Simulation summary

Zn-doped AlN by HSE06 with charge correction, and PBE+U band edges corrected to HSE06 → transition level referenced to the VBM 0.9223 eV
Pd2TbP2 (space group #139) by r²SCAN (remark: 4f moments left out) → total magnetic moment per atom 0.0 μB/atom [experiment: saturation moment per atom = 1.8 μB (single crystal, in a saturating field, 2 K, extraction magnetometry)]
crystal of silicon grown at 850 °C with boron impurities at a density of 10^15 cm⁻³ by VASP (PBEsol with hybrid band edges) → log10 of the free hole concentration p in cm⁻³ 15.00, dopant chemical potential relative to saturation -1.10 eV
Ru2Co3Y2B4 (space group #69) by GGA-PBE → mean atomic volume 12 Å^3/atom
CaCu5-type Cu5Y, H(i) by r²SCAN → E_bind (single H interstitial) 0.08 eV, lattice volume expansion due to a single hydrogen interstitial 1.8 Å³, change in total magnetization of the cell upon insertion of one H atom 0.00 μB
Ta4Si3As5 (space group #111) by r²SCAN → density 9.99 g/cm^3, decomposition energy ΔE_d (compound minus competing phases) 69 meV atom⁻¹, cohesive energy E_c 5.49 eV per atom, electronic density of states at the Fermi level N(E_F) 0.24 per eV per atom
LaSi2P2N7 (space group Pmn21) by HSE → calculated direct gap E_g^dir 5.16 eV
Au2CdI4 (space group #88) by r²SCAN+rVV10 → total magnetic moment per atom 0.0 μB/atom
H|Si2|F at −3% strain with 16.5×10¹² holes per cm² by Quantum ESPRESSO (PBE, charged gate) → Stark-effect gap shift ΔE_g -31 meV
MgSr2H6 (space group #164) by r²SCAN, harmonic → lowest Γ-point optical phonon frequency (r2SCAN, negative if imaginary) -215 cm⁻¹, highest q = 0 phonon frequency from the analytic part of the r2SCAN dynamical matrix 1322 cm⁻¹, lowest cell-doubling phonon frequency (r2SCAN, negative if imaginary) 80 cm⁻¹, largest imaginary phonon frequency (r2SCAN, given as negative, 0 if none) -215 cm⁻¹, maximum phonon wavenumber at the r2SCAN level 1332 cm⁻¹
MgBrCl (magnesium bromide chloride) (space group #164) by r²SCAN+rVV10 → density 3.05 g/cm^3, decomposition energy ΔE_d (compound minus competing phases) 20 meV atom⁻¹, cohesive energy E_c 3.49 eV per atom
Rh2RaGe2 (space group #139) by r²SCAN → ΔE_f -0.8 eV per atom
LiCuMgCl4 (space group Imma) by r²SCAN+rVV10 → ΔE_f -1.7 eV per atom
TiO(SO4) (space group C2/c), (110) surface by r²SCAN+rVV10 → ionization potential 9.2 eV
sample of WSe2 grown at 600 °C (anion share 0.7) with 10^18 Ta and 10^19.1 F dopant atoms per cubic centimeter by VASP (PBEsol with hybrid band edges) (remark: in holes, at the solubility limit) → log10 doping limit (cm⁻³) 18.43
BiBr2Cl (space group #12) by HSE06+D3 → calculated VBM–CBM gap 3.6 eV
F–Si(O)(O)–O–Si(NH)–H dimers at +1% strain by VASP (PBE, half hole) → O(1s) core-electron binding energy shift -0.22 eV, right-atom Si 2p core level shift 1.29 eV
dimer-reconstructed surface with NC–Si–NH–Si(CH2)(O)–F units at an applied strain of −1% by GGA-PBE → strain and steric energy 1.71 eV per dimer, electron removal energy 6.15 eV
equimolar mixed monolayer of CH3, H and SH on +2%-strained Si(111) by our DFT code (LDA) (remark: counted from the hydrogen-terminated face) → surface stress increment 0.192 N/m
CN|Si1Ge1|F with 20×10¹² holes per cm² by our DFT code (LDA, charged gate) → Stark-effect gap shift ΔE_g -31 meV
ordered K0.4Na0.6N3 (space group #12) by r²SCAN+rVV10 → density 1.93 g/cm^3, decomposition energy ΔE_d (compound minus competing phases) 30 meV atom⁻¹, cohesive energy E_c 4.03 eV per atom
HfPb2O6 (space group #60) by HSE06+D3 → calculated direct gap E_g^dir 2.59 eV, density 9.94 g/cm^3, decomposition energy ΔE_d (compound minus competing phases) 30 meV atom⁻¹
HfH2P2O6 (space group #164) by r²SCAN+rVV10 → STH binding energy 0.48 eV, separation between the STH level and the top of the valence band 1.71 eV
LiOCN (lithium cyanate) (space group #160) by r²SCAN → Wulff-shape surface energy Σγ_hkl A_hkl/ΣA_hkl 0.22 J m-2, percentage area of the main crystallographic form in the equilibrium habit 74 %, flatness of the Wulff construction 1, elongation of the equilibrium crystal habit 2.01, Wulff shape sphericity Ψ 0.78, energy of formation for a particle 5 nanometres in size -1.048 eV per atom